crystal, symmetry, case, theory, remark, ω_max(Γ) [cm⁻¹], experimental value
IrNiGe, "P4/nmm, No. 129", -, SevenNet-l3i5 (machine-learned potential), without LO-TO splitting, 316, -
ordered Ge₀.₃₇₅Si₀.₆₂₅, "Pmm2, No. 25", "(001)-plane biaxial strain: +3%, cell clamped out of plane", PBEsol, without LO-TO splitting, 453, -
Sc₂YLaO₆, "R32, No. 155", -, SevenNet-0 (machine-learned potential), without LO-TO splitting, 660, -
MoW₂Se₉, "Cmmm, No. 65", -, PET-MAD-S 1.6 (machine-learned potential), without LO-TO splitting, 267, -
willemite-II Si3N4, I-43d, -, SevenNet-0+D3(BJ) (machine-learned potential), without LO-TO splitting, 939, Si3N4 (P63/m): highest zone-centre phonon = 1047 cm⁻¹ (Raman)
Bi₂Ba₂Te₅, "P-3m1, No. 164", -, r²SCAN+rVV10, without LO-TO splitting, 109, -
CrAgSe₂, "R3m, No. 160", (0001)-plane biaxial strain: +1%, LDA, without LO-TO splitting, 278, "unstrained CrAgSe2 (R3m): highest zone-centre phonon = 263.7 cm⁻¹ (single crystal, in the basal plane, 14 K, infrared reflectivity)"
NaCl-type InSb, -, "(001)-plane biaxial strain: +1.5%, cell clamped out of plane", PBEsol, without LO-TO splitting, 112, "unstrained InSb (F-43m): highest zone-centre phonon = 179.5 cm⁻¹ (300 K, THz-TDS and far-FTIR reflectivity)"
CdCaAsBr, "Pmm2, No. 25", at 2 GPa, PET-OMAD-S (machine-learned potential), without LO-TO splitting, 217, -
Ga₂InBiO₆, "P-3m1, No. 164", -, LDA, without LO-TO splitting, 673, -
ordered Sn₀.₅Ge₀.₅O₂, -, isolated sheet, PBE+D3(BJ), without LO-TO splitting, 582, -
Al2AsP, P-4m2, on the lattice of Ga2AsP, PET-OMat-S+D3(BJ) (machine-learned potential), without LO-TO splitting, 420, -
Co3PdSi4, R3, -, MACE-MPA-0 (machine-learned potential), without LO-TO splitting, 388, -
ordered AlP₀.₄As₀.₄Sb₀.₂, "I-4m2, No. 119", -, PET-OMAD-S (machine-learned potential), without LO-TO splitting, 418, -
InCdAlO₄, "R3m, No. 160", -, PBEsol, without LO-TO splitting, 672, -
ordered Ga₀.₅Al₀.₅N, "R3m, No. 160", (0001)-plane biaxial strain: +3%, PET-MAD-S 1.6 (machine-learned potential), without LO-TO splitting, 709, -